Calculated properties

PET-OMAD-S (machine-learned potential) predicts that ordered NiP0.5As0.5 in #187 ((0001) plane strained biaxially by +3%) (remark: without LO-TO splitting) has an ω_max(Γ) of 349 cm^-1.
DFT-LDA gives stishovite (SiO2) in P42/mnm (+2.4% shear strain between [100] and [001]) (remark: without LO-TO splitting) an ω_max(Γ) of 944 cm^-1. Measurements on unstrained SiO2 (P42/mnm) find a highest zone-centre phonon of 966.2 cm⁻¹ (Raman).
r²SCAN gives cubic TiSrO3 in #221 (under uniaxial strain of -1% in the [001] direction) (remark: without LO-TO splitting) an ω_max(Γ) of 562 cm^-1. In experiments on unstrained TiSrO3 (cubic perovskite, Pm-3m), the highest zone-centre phonon is 546.1 cm⁻¹ (single crystal, 300 K, FTIR reflectivity).
PET-OMat-S (machine-learned potential) gives intermetallic ScAg2 in #139 (under uniaxial strain of +1% in the [110] direction) (remark: without LO-TO splitting) an ω_max(Γ) of 203 cm^-1.
MACE-MPA-0 (machine-learned potential) predicts that intermetallic YAu2Cd in #225 (fixed YAu2In cell) (remark: without LO-TO splitting) has an ω_max(Γ) of 122 cm^-1.
PET-OMat-S (machine-learned potential) gives intermetallic CoAg2Al5 in #164 (remark: without LO-TO splitting) an ω_max(Γ) of 333 cm^-1.
SevenNet-0 (machine-learned potential) gives hafnium tantalum niobium nitride (HfTa2Nb2N5) in #107 (remark: without LO-TO splitting) an ω_max(Γ) of 675 cm^-1.
PET-OMat-S (machine-learned potential) gives intermetallic NiCu2Al3 in #123 (remark: without LO-TO splitting) an ω_max(Γ) of 347 cm^-1.
SevenNet-l3i5 (machine-learned potential) gives barium rubidium iron arsenide (BaRbFe4As4) in #65 (remark: without LO-TO splitting) an ω_max(Γ) of 274 cm^-1.
GGA-PBE gives ordered Ge0.1Si0.9 in #160 (remark: without LO-TO splitting) an ω_max(Γ) of 496 cm^-1.
DFT-LDA gives Cd2STe in P3m1 (+3% biaxial strain in the (0001) plane) (remark: without LO-TO splitting) an ω_max(Γ) of 259 cm^-1.
PET-MAD-S 1.6 (machine-learned potential) gives Ti4C3N in #221 (remark: without LO-TO splitting) an ω_max(Γ) of 594 cm^-1.
SevenNet-0 (machine-learned potential) gives NiPdGeSi in #99 (remark: without LO-TO splitting) an ω_max(Γ) of 278 cm^-1.
MACE-MPA-0 (machine-learned potential) predicts that intermetallic CoCuSn in #194 (remark: without LO-TO splitting) has an ω_max(Γ) of 235 cm^-1.
EAM (force field) predicts that intermetallic Fe6PtNi in #187 (remark: without LO-TO splitting) has an ω_max(Γ) of 279 cm^-1.
PBE+U predicts that rutile NiF2 in #136 (remark: without LO-TO splitting) has an ω_max(Γ) of 526 cm^-1.
GGA-PBE gives ordered Ga0.5Al0.5N in #123 (under uniaxial strain of -1% in the [001] direction) (remark: without LO-TO splitting) an ω_max(Γ) of 644 cm^-1.
PET-OMat-S (machine-learned potential) gives ordered Cd0.5Hg0.5S in #115 (remark: without LO-TO splitting) an ω_max(Γ) of 263 cm^-1.
PET-OMat-S (machine-learned potential) gives YScInN3 in P3m1 (+3.6% shear strain between [11-20] and [0001]) (remark: without LO-TO splitting) an ω_max(Γ) of 577 cm^-1.
PET-MAD-S 1.6+D3(BJ) (machine-learned potential) gives ordered AlSe0.5S0.5 in #187 (remark: without LO-TO splitting) an ω_max(Γ) of 460 cm^-1.
SevenNet-l3i5 (machine-learned potential) gives ZrSi in Fm-3m (on the lattice of ZrAs) (remark: without LO-TO splitting) an ω_max(Γ) of 340 cm^-1.
GGA-PBEsol gives ordered Mg0.75Zn0.25O in #65 (under uniaxial strain of -1.6% in the [010] direction) (remark: without LO-TO splitting) an ω_max(Γ) of 557 cm^-1.
SevenNet-l3i5 (machine-learned potential) gives thallium bismuth selenide (TlBiSe2) in #166 ((0001) plane strained biaxially by +2%) (remark: without LO-TO splitting) an ω_max(Γ) of 133 cm^-1.
PET-MAD-S 1.6 (machine-learned potential) predicts that Pd3ZrSi3Ge in #6 (remark: without LO-TO splitting) has an ω_max(Γ) of 343 cm^-1.
MACE-MPA-0 (machine-learned potential) predicts that intermetallic Ni4CuAl5 in #187 (remark: without LO-TO splitting) has an ω_max(Γ) of 344 cm^-1.
GGA-PBE predicts that a free-standing 2D crystal of tin sulfide (SnS2) (remark: without LO-TO splitting) has an ω_max(Γ) of 346 cm^-1.
GGA-PBEsol gives indium telluride (InTe) in #225 (remark: without LO-TO splitting) an ω_max(Γ) of 90 cm^-1.
MEAM (force field) gives intermetallic MnCoNi6 in #123 (remark: without LO-TO splitting) an ω_max(Γ) of 318 cm^-1.
PET-OMat-S (machine-learned potential) predicts that GeBiSbS4 in I-4m2 (remark: without LO-TO splitting) has an ω_max(Γ) of 224 cm^-1.
MACE-MPA-0 (machine-learned potential) gives sodium chromium tungsten sulfide (NaCrWS4) in #10 (remark: without LO-TO splitting) an ω_max(Γ) of 349 cm^-1.
SevenNet-0 (machine-learned potential) predicts that strontium zirconium tin oxide (Sr2ZrSnO6) in #99 (remark: without LO-TO splitting) has an ω_max(Γ) of 738 cm^-1.
PET-OMAD-S (machine-learned potential) predicts that ZrAg5Sn2 in Pmm2 (remark: doubtful: it relaxed to a cell whose proportions differ from the given one's by over 8%; without LO-TO splitting) has an ω_max(Γ) of 187 cm^-1.